formula; symmetry; case; experiment; functional; remark; result
Ca2CdNi2; Immm; -; -; HSE06; -; electronic DOS in a window of about ±0.2 eV centered on the Fermi energy 0.390 states/eV per atom
cubic spinel MgV2O4; -; (001) plane strained biaxially by +3%; -; optB88-vdW; not the ground state; theoretical electronic band gap 0.00 eV
Mg2InN; R-3m; -; -; optB86b-vdW; -; "electronic DOS in a window of about ±0.2 eV centered on the Fermi energy 0.264 states/eV per atom; average vF 5.780 10⁵ m/s"
Ta3NbSe8; R-3m; -; -; vdW-DF-cx; -; electronic DOS in a window of about ±0.4 eV centered on the Fermi energy 0.509 states/eV per atom
InAl3P2Sb2; P-4m2; -; -; LDA; -; "transverse wave speed cT in a polycrystalline solid 2.897 km s⁻¹; Debye temperature (elastic) 326.5 K"
cobalt phosphoselenide; Pmn21; -; -; vdW-DF2; -; V/N 16.8 Å³ per atom
ScAgO2; P63/mmc; +1% biaxial strain in the (0001) plane; unstrained ScAgO2 (R-3m): optical gap 3.8 eV (powder, diffuse reflectance); vdW-DF-cx; -; theoretical electronic band gap 2.21 eV
LaZnAsO; R-3m; -; -; r2SCAN+D3(BJ); -; V/N 19.2 Å³ per atom
MoGaSb; I4mm; -; -; PBEsol; -; V/N 16.9 Å³ per atom
ScGaN2; P3m1; -1.5% uniaxial strain parallel to [1-100]; -; PBEsol; -; "energy relative to the unstrained structure 1.662 meV atom⁻¹; axial stress under uniaxial loading (tensile positive) -2.615 GPa"
FePdCu2; P4mm; -; -; EAM (force field); -; V/N 12.7 Å³ per atom
Mg3CdS4; P-43m; -; -; r2SCAN; -; V/N 23.3 Å³ per atom